Computed values

- Ba$_4$Mg$_2$In$_2$Si$_3$Ge (space group Fmm2): PET-MAD-S 1.6 (machine-learned potential) bulk modulus 40 GPa
- Fe2As (space group P4/nmm), (100) surface, 8.9 Å film: SevenNet-l3i5 (machine-learned potential) surface energy 1.05 J/m²
- MgPb$_2$ (space group P$\bar{6}$m2): DFT-LDA density of states within about 0.2 eV of the Fermi level 0.486 states/eV per atom
- Fe$_3$Co$_2$Al (space group P4/mmm), (110) facet, 7.9 Å film: r²SCAN density of states within about 0.2 eV of the Fermi level 0.651 states/eV per atom, spin polarisation near the Fermi level -59.40 %, largest spin moment on one atom 3.094 μB
- r-BN (space group R3m), sheet, 1 layer: HSE06@PBE electron affinity 0.98 eV [experiment: BN (cubic, F-43m): electron affinity = -0.3 eV]
- MgCdS$_2$ (space group R3m), bromine at the sulfur position (next to 1 Cd and 3 Mg), 1 in 14: PBE+D3 (remark: doubtful: it includes the strain energy of another functional's geometry) substitution energy 1.26 eV
- NaLiSi$_4$N$_6$ (space group Cm): PBE0 calculated band gap 6.78 eV
- AlB$_2$P$_3$ (space group Cmc2$_1$), neutral boron vacancy, 72-atom cell: GGA-PBE largest spin moment on one atom 0.116 μB
- SnGeSi$_4$ (space group Imm2): DFT-LDA (remark: doubtful: it includes the strain energy of another functional's geometry) formation energy 0.10 eV per atom
- Li$_2$SO (space group P6$_3$mc): GGA-PBEsol formation energy -1.17 eV per atom
- SnCSi$_6$ (space group R3m), (11$\bar{2}$0) facet, 7.5 Å film: GGA-PBE mean distance to the nearest neighbour 2.128 Å, distance between the film's outermost nuclei 5.859 Å, shortest distance between two atoms 1.901 Å
- KLaTiO4 (space group P4/nmm), (100) surface, 3.8 Å film: HSE calculated band gap 4.90 eV [experiment: bulk KLaTiO4 (P4/nmm): band gap = 4.09 eV (powder)]
- Nb5V2 (space group C2/m), (100) surface, 9.3 Å film: GGA-PBEsol work function 3.97 eV
- cassiterite (SnO$_2$), (110) facet, 10.2 Å film: revPBE+D3(BJ) (remark: doubtful: it includes the strain energy of another functional's geometry) surface energy 1.45 J/m²
- Ga$_4$AlAs$_5$ (space group I$\bar{4}$), (100) facet, 9.0 Å film: GGA-PBE electron affinity 4.05 eV
- CGeSi$_6$ (space group P3m1), arsenic at the germanium position, 1 in 4: GGA-PBE lattice constant a 3.705 Å, lattice constant c 12.31 Å, mean distance from the doped site to its 4 nearest neighbours 2.395 Å, change in volume per atom 0.138 %